{"formula": "Co2B", "sg": "I4/mcm", "case": "+0.8% biaxial strain in the (001) plane", "xc": "PBEsol+DMFT", "largest long-lived d-shell local moment in the paramagnetic state [μ_B]": 0.463, "maximum equal-time d-shell moment [μ_B]": 1.498, "m*/m_band": 1.792}
{"formula": "TlSeO₃F", "sg": "No. 11", "xc": "r2SCAN meta-GGA", "mean interatomic distance between thallium and its 7 nearest neighbouring atoms [angstrom]": 2.286}
{"formula": "BaCa₂O₃", "sg": "No. 71", "xc": "rigid-ion Morse (force field)", "modulus of rigidity (Hill average) [GPa]": 34.81, "Hill-averaged Young's modulus [GPa]": 90.61, "VRH Poisson's ratio": 0.301, "isotropic aggregate VP [km s⁻¹]": 5.317, "transverse elastic wave velocity in the polycrystal [km s⁻¹]": 2.834, "Debye temperature derived from elastic moduli [K]": 366.9}
{"formula": "CaAlSi", "sg": "Cmcm", "xc": "PET-OMat-S (machine-learned potential)", "remark": "without LO-TO splitting", "highest optical phonon frequency at Γ [cm⁻¹]": 316}
{"formula": "Pd₂AuIn", "sg": "No. 123", "xc": "PET-OMat-S (machine-learned potential)", "modulus of rigidity (Hill average) [GPa]": 47.80, "Hill-averaged Young's modulus [GPa]": 128.3, "single-crystal elastic constant C11 [GPa]": 184.3, "single-crystal elastic constant C12 [GPa]": 104.0, "single-crystal elastic constant C13 [GPa]": 116.2, "single-crystal elastic constant C33 [GPa]": 179.5}
{"formula": "Ga₂InSb₂", "sg": "No. 164", "xc": "PET-OMat-S (machine-learned potential)", "remark": "without LO-TO splitting", "highest optical phonon frequency at Γ [cm⁻¹]": 152}
{"formula": "zinc-blende GaAs", "sg": "F-43m", "case": "+6.75% shear strain between [001] and [110]", "xc": "DFT (PBEsol)", "remark": "without LO-TO splitting", "highest optical phonon frequency at Γ [cm⁻¹]": 270, "measured": "unstrained GaAs (F-43m): highest zone-centre phonon = 269.1 cm⁻¹ (polycrystal, 295 K, micro-Raman)"}
{"formula": "BaAgN₂", "sg": "No. 123", "xc": "r2SCAN meta-GGA", "average volume per atom [Å³/atom]": 17.5}
{"formula": "CuInGeS₄", "sg": "No. 82", "case": "+2% biaxial strain in the (100) plane", "xc": "DFT (PBEsol)", "remark": "without LO-TO splitting", "highest optical phonon frequency at Γ [cm⁻¹]": 368}
{"formula": "LuCuO₂", "sg": "No. 194", "xc": "PET-OMAD-S (machine-learned potential)", "bulk modulus B [GPa]": 126}
{"formula": "LaRu2Ga2", "sg": "I4/mmm", "xc": "LDA+SOC", "electronic density of states near the Fermi level (within about 0.2 eV) [states/eV per atom]": 0.769}
{"formula": "Sn₂O", "sg": "No. 164", "xc": "DFT (PBEsol)", "formation energy from the elements [eV per atom]": -0.57}